DFT results

* GaBAs2 in R3m, -1.5% biaxial strain in the (0001) plane: PBE+D4 atomic volume 17.7 Å^3/atom
* wurtzite CdTe in P6$_3$mc, hexagonal: DFT-PBE atomic volume 36.3 Å^3/atom; vs experimental value: CdTe (F-43m): volume = 34.01 Å³/atom (diffraction)
* NiAs-type TiAs in P6$_3$/mmc, hexagonal: DFT-PBEsol bulk elastic modulus 127 GPa
* c-BP, +0.5% [111] uniaxial strain: DFT (LDA) atomic volume 11.4 Å^3/atom; vs experimental value: unstrained BP (F-43m): volume = 11.68 Å³/atom (diffraction)
* HfRuPtSi$_2$ in I$\bar{4}$m2, tetragonal: DFT-PBEsol bulk elastic modulus 214 GPa
* Ga$_2$AlP$_2$N in I$\bar{4}$m2, tetragonal: PET-OMat-S (machine-learned potential) atomic volume 17.5 Å^3/atom
* alpha′-Ag$_3$In in Pm$\bar{3}$m, cubic, -1.5% (001) biaxial strain: MACE-MPA-0 (machine-learned potential) E$_{strain}$ 1.623 meV/atom, avg. in-plane stress (+ = tension) -0.963 GPa
* CuAu-ordered InGaP$_2$ in P$\bar{4}$m2, tetragonal, -2% (001) biaxial strain: DFT-PBE hole eff. mass (directional harmonic avg.) 0.177 m_0